FeMgCaH6 (space group F-43m)
functional: DFT-PBEsol
calculated E_gap: 1.51 eV

HfSiC2 (space group Cm), on the lattice of TiSiC2
functional: DFT-PBEsol
calculated E_gap: 0.00 eV

VPbS3 (space group P63/mmc)
functional: DFT-HSE06
calculated E_gap: 0.00 eV

HfSiO4 (space group F-43m), on the lattice of TiSiO4
functional: DFT-r2SCAN
calculated E_gap: 5.46 eV
measured: unstrained HfSiO4 (amorphous): band gap 6.0 eV

MoLaMgKO6 (space group F-43m)
functional: HSE06@PBE
calculated E_gap: 3.81 eV

GaScO3 (space group R32), at 16 GPa
functional: HSEsol
calculated E_gap: 5.87 eV

In5P2As3 (space group Imm2)
functional: HSEsol
calculated E_gap: 0.62 eV
measured: In5P2As3 (alloy, F-43m): band gap 0.79 eV (film, 77 K, photoluminescence)

TlGa2As3 (space group I-4m2)
functional: PBEsol+D3(BJ)
calculated E_gap: 0.00 eV

MoTiSe2Te2 (space group P-6m2), -1.6% biaxial strain in the (0001) plane
functional: DFT (LDA)
calculated E_gap: 0.00 eV

Ta6GeSi (space group Pm-3), +2% biaxial strain in the (001) plane
functional: DFT-PBEsol
calculated E_gap: 0.00 eV

TaZn3 (space group Pm-3m)
functional: DFT-PBEsol
calculated E_gap: 0.00 eV

Mo2S3Se, atomically thin sheet, +1.5% uniaxial strain along a shortest lattice vector
functional: DFT-r2SCAN
calculated E_gap: 1.52 eV

Heusler AlRu2Ta
functional: WC
calculated E_gap: 0.00 eV

Cu2AlGaS4 (space group I-4), -3% biaxial strain in the (001) plane
functional: DFT (LDA)
calculated E_gap: 1.09 eV

Ga2AlAs3 (space group Imm2), +3% uniaxial strain along [010]
functional: DFT-r2SCAN
calculated E_gap: 1.17 eV

LaRbCs2Cl6 (space group Fm-3m)
functional: r2SCAN+rVV10
calculated E_gap: 5.41 eV

α-Ge3N4, +3% biaxial strain in the (11-20) plane
functional: HSE06@PBE
calculated E_gap: 3.27 eV

Hg (space group P6/mmm), +1.6% uniaxial strain along [0001], other dimensions held
functional: DFT-PBE
calculated E_gap: 0.00 eV
measured: unstrained Hg (solid, R-3m): band gap 0 eV (a metal, no gap)

In3P2As (space group P3m1), -1.5% biaxial strain in the (0001) plane
functional: HSE06@PBE
calculated E_gap: 1.09 eV

Zr3HfS8 (space group I-42m)
functional: DFT-PBE
calculated E_gap: 0.96 eV

hexagonal GeSb4Te7 (space group P-3m1)
functional: HSE06@PBE
remark: doubtful: the step to a band edge, which was taken from another method's bands, may not hold here
calculated E_gap: 0.26 eV
measured: GeSb4Te7 (amorphous): optical gap 0.5 eV (film, optical transmission)

Sn4Pb2Se3Te3 (space group P2/m), -2.4% biaxial strain in the (001) plane
functional: DFT-HSE06
calculated E_gap: 0.00 eV

Li6NBr3 (space group I4/m), -4.5% uniaxial strain along [100], other dimensions held
functional: DFT-PBE
calculated E_gap: 2.34 eV

NbLiCl6, atomically thin sheet
functional: HSE06@PBE
calculated E_gap: 3.87 eV